Simulation summary

## Si2Se (Cmcm), at a pressure of 2 GPa
HSE06 results
remark: doubtful
computed band gap: 0.4 eV

## wurtzite boron monophosphide, -1% isotropic strain within the (0001) plane
M06-HF results
computed band gap: 5.2 eV
lab value: unstrained BP (phase not stated): band gap = 2.1 eV (indirect, approximate)

## Rb2AuCuSe2 (C2/m), -1% uniaxial deformation along [100]
DD-r2SCANH results
computed band gap: 3.1 eV

## ZnPbBiSb (Cc)
HSE06 results
computed band gap: 0.0 eV

## MgAl2S4 (R-3m)
GW (G0W0@r2SCAN) results
computed band gap: 3.7 eV
lab value: MgAl2S4 (Pnma): band gap = 4.14 eV (single crystal, 300 K, optical energy gap)

## Mg3Ir2RhSn3 (P-62m), lattice parameters set to Mg3Ir2RhGa3 values
SG4 results
computed band gap: 0.0 eV

## CdZn3Se2Te2 (Pm), -1.2% isotropic strain within the (010) plane
HSE06 results
computed band gap: 1.5 eV

## SrPbSn2O6 (R3)
HLE17 results
computed band gap: 3.1 eV

## Nb2VB4 (Immm)
PBEsol results
computed band gap: 0.0 eV

## Si3Ge2Sn (I-4m2), at a pressure of 1 GPa
HSE06 results
computed band gap: 0.7 eV

## B4N3As (P3m1), +1.2% biaxial strain in the (0001) plane
HSE06 results
computed band gap: 0.0 eV

## MgCdS2 (P-4m2), -2.4% isotropic strain within the (001) plane
BLYP results
computed band gap: 1.9 eV

## Zn3S2Se (R3m), +4.5% (0001) biaxial strain, out-of-plane dimension fixed
PBEsol+U results
computed band gap: 1.7 eV

## inverse perovskite Sr3PbO, +2% isotropic strain within the (110) plane
HISS+SOC results
remark: doubtful: so small a gap may close between the k-points
computed band gap: 0.0 eV

## GaAl6As7 (I-4m2)
HSE06 results
computed band gap: 2.1 eV

## V2SiSb3 (P-4m2)
HISS+SOC results
computed band gap: 0.0 eV